Simulation summary

GGA-PBEsol gives Na2YLaO4 [P2/m] a directional harmonic mean hole mass ⟨1/mh*⟩⁻¹ of 1.310 mₑ, a VRH shear modulus G of 44.47 GPa, a VRH-averaged elastic modulus E of 112.1 GPa, a Poisson's ratio νH in the Hill approximation of 0.260 and a longitudinal wave velocity of the polycrystalline aggregate of 5.379 km/s.

HSE06 gives ZrMoSi [I4/mmm] a D(E) averaged from about 0.2 eV below to about 0.2 eV above EF of 0.368 states/eV per atom.

MACE-MPA-0 (machine-learned potential) gives Fe2Pd3Pt3 [Fmmm, orthorhombic] a mean atomic volume of 14.9 Å³/atom.

EAM (force field) predicts that Co3PdNi4 [C2/m, monoclinic] (biaxial ε∥ = +1%, (100) plane) has a total energy per atom referenced to zero strain of 1.141 meV atom⁻¹ and a mean in-plane normal stress in the tension-positive convention of 1.538 GPa.

PET-OMat-S (machine-learned potential) predicts that Tl4CdHgSi2Se8 [P-42m, tetragonal] has an enthalpy of formation of -0.45 eV atom⁻¹.

MACE-MPA-0 (machine-learned potential) predicts that Pt7Ni [Fm-3m] (remark: without LO-TO splitting) has a highest Γ-point phonon frequency of 198 cm⁻¹.

revM06 gives NiC2N2SeS [Cm, monoclinic] (moments aligned ↑↑↓) a magnetization M of 0.10 μ_B/atom.

WC gives CaPdAl6 [P4/mmm, tetragonal] a mean atomic volume of 19.2 Å³/atom.

r²SCAN+rVV10 gives Mo4Co2NiAg [Pmm2, orthorhombic] (remark: doubtful: it includes the strain energy of another functional's geometry) an enthalpy of formation of 0.30 eV atom⁻¹.

r²SCAN predicts that FeRhPdGa [F-43m, cubic] has an enthalpy of formation of -0.43 eV atom⁻¹.

MS-B86bl predicts that BaAg2SiO3Se [Cmm2, orthorhombic] (biaxial ε∥ = -1%, (100) plane) has a computed band gap of 0.56 eV.

vdW-DF gives Co2FeSi [Fm-3m] a computed band gap of 0.00 eV.

WC gives HfMnIr2Co2Al2 [P-4m2, tetragonal] a D(E) averaged from about 0.2 eV below to about 0.2 eV above EF of 0.198 states/eV per atom, a spin polarisation in the vicinity of the Fermi level of 92.76 % and a highest spin magnetic moment among all atomic sites of 3.037 μB.

RS-DDH gives SrLa2HfO6 [R-3, rhombohedral] a computed Eg^dir of 6.385 eV.

WC predicts that K2TiBr4I2 [C2/m, monoclinic] (remark: doubtful) has an electron effective mass m* of 1.99 mₑ.

GGA-PBEsol gives YLuCu2Si2 [P-6m2, hexagonal] a D_calc of 7.085 g/cc, a nearest-neighbor distance averaged over all atoms of 2.557 Å, a lattice parameter a of 4.085 Å, a c of 14.50 Å and an average Y-site bond length (12 nearest neighbors) of 3.018 Å.

GGA-PBEsol predicts that In3LaAs2 [P-3m1, trigonal] has a computed band gap of 0.00 eV.

PET-OMat-S (machine-learned potential) predicts that W2Ir3Co3 [P-6m2, hexagonal] has a VRH shear modulus G of 161.9 GPa, a VRH-averaged elastic modulus E of 411.0 GPa, an elastic stiffness constant C11 of 533.2 GPa, an elastic stiffness constant C12 of 182.8 GPa, an elastic stiffness constant C13 of 173.2 GPa and an elastic stiffness constant C33 of 548.7 GPa.

TASK gives Ba2LaRuO6 [R-3, rhombohedral] (uniaxial [1-100] strain of +1.6%) a highest spin magnetic moment among all atomic sites of 2.177 μB. In experiments on unstrained Ba2LaRuO6 (P-1), the ordered moment is 1.96 μB (powder, for Ru, neutron diffraction).

r²SCAN gives Al5PSb4 [I-4, tetragonal] (at 3 GPa) a VRH shear modulus G of 36.05 GPa, a VRH-averaged elastic modulus E of 93.05 GPa, an elastic stiffness constant C11 of 114.7 GPa, an elastic stiffness constant C12 of 49.69 GPa and an elastic stiffness constant C13 of 57.74 GPa.

HSE06+BSE gives Al4CO4 [Cmc21, orthorhombic] (uniaxial [100] strain of +1%) a median energy of optical excitations of 8.488 eV.

LDA gives Mn3Cu3Se8 [R-3m, rhombohedral] (ferromagnetic alignment) a highest spin magnetic moment among all atomic sites of 2.225 μB.

rSCAN predicts that MgNa2SnS4 [P-42m, tetragonal] has a computed Eg^dir of 2.124 eV.

vdW-DF2 gives FeIn2S4 [I-4, tetragonal] (remark: doubtful: it includes the strain energy of another functional's geometry) an enthalpy of formation of -0.65 eV atom⁻¹.